## Cd4Te3S (No. 221)
DFT (r2SCAN) results
atomic volume: 26.4 Å³ per atom

## Rh3MnAs4 (No. 6)
AM05 results
atomic volume: 15.0 Å³ per atom

## CaCu4SbAs (No. 65), pressure: 12 GPa
DFT (r2SCAN) results
atomic volume: 15.2 Å³ per atom

## Ru7Pt (Fmm2), -1% uniaxial strain along [010]
DFT (r2SCAN) results
atomic volume: 13.7 Å³ per atom

## CaMgCo4 (No. 216)
DFT-PBEsol results
atomic volume: 13.9 Å³ per atom

## Sc5SiSeS3 (Cm)
DFT (r2SCAN) results
atomic volume: 18.8 Å³ per atom

## La2FeNiO6 (No. 148)
SevenNet-l3i5 (machine-learned potential) results
atomic volume: 12.1 Å³ per atom

## CoPd2Ni9 (No. 139), ordered, space group I4/mmm, 67% unlike pairs
MACE-MPA-0 (machine-learned potential) results
atomic volume: 11.8 Å³ per atom

## BaAl2SnO6 (No. 123)
rSCAN results
atomic volume: 10.6 Å³ per atom

## Nb2MoPt (No. 123)
hybrid DFT (HSE06) results
atomic volume: 16.5 Å³ per atom

## TiO (titanium(II) oxide) (No. 189), -0.75% equibiaxial strain in (0001)
GFN1-xTB (tight binding) results
atomic volume: 10.0 Å³ per atom
observed: unstrained TiO (Fm-3m): volume 9.11 Å³/atom (diffraction)

## ScBi3Ru2O9 (C2/m), at 10 GPa
DFT (r2SCAN) results
atomic volume: 12.4 Å³ per atom

## Te (tellurium) (No. 148), pressure: 0.5 GPa
DFT (r2SCAN) results
atomic volume: 35.4 Å³ per atom
observed: Te (P3221) at ambient pressure: volume 33.77 Å³/atom (diffraction)

## LaCo2Zn2 (No. 139)
DFT (r2SCAN) results
atomic volume: 16.7 Å³ per atom

## MgTa2S4 (No. 44), pressure: 4 GPa
DFT (LDA) results
atomic volume: 17.0 Å³ per atom

## SrLiSn (P-6m2)
DFT (r2SCAN) results
atomic volume: 28.6 Å³ per atom

## ZrFeRhTl (No. 216)
MACE-MPA-0 (machine-learned potential) results
atomic volume: 17.1 Å³ per atom

## VCr7 (No. 139), pressure: 4 GPa
HISS results
atomic volume: 11.0 Å³ per atom

## WPd8 (I4/mmm)
GFN1-xTB (tight binding) results
atomic volume: 15.7 Å³ per atom

## SrCaMg4Al4N8 (No. 1)
vdW-DF2 results
atomic volume: 12.7 Å³ per atom

## NaCl-type neptunium monobismuthide
MS-PBEl results
atomic volume: 31.7 Å³ per atom

## YSeF (yttrium selenide fluoride) (No. 12)
vdW-DF-cx results
atomic volume: 20.9 Å³ per atom
observed: YSeF (Pnma): volume 21.28 Å³/atom (diffraction)

## InSc2Al4N7 (No. 160), -2% equibiaxial strain in (0001)
DFT (r2SCAN) results
atomic volume: 11.9 Å³ per atom

## TiNb2WSe8 (No. 25)
r2SCAN+D3(BJ) results
atomic volume: 21.8 Å³ per atom